Computed values

| Crystal | Space group | Functional | Atomic volume [A^3/atom] | measured |
|---|---|---|---|---|
| Ba4P2O | Cmce | r2SCAN+rVV10 | 31.4 | - |
| AgMgGaSe3 | Cm, no. 8 | r2SCAN+rVV10 | 25.1 | - |
| molybdenum sulfoselenide | P-6m2, no. 187 | r2SCAN+rVV10 | 19.3 | - |
| Ba2Fe2OS2F2 | I4/mmm, no. 139 | DFT-r2SCAN | 18.0 | volume 18.03 Å³/atom (diffraction) |
| Cs4Bi2CdCl12 | R-3m | r2SCAN+rVV10 | 31.8 | - |
| Cd3BeTe4 | P-43m, no. 215 | r2SCAN+rVV10 | 31.2 | - |
| Sc2Zr8O19 | P-4m2 | DFT-r2SCAN | 11.4 | - |
| BaFe2Se4 | I4/m | DFT-r2SCAN | 26.1 | - |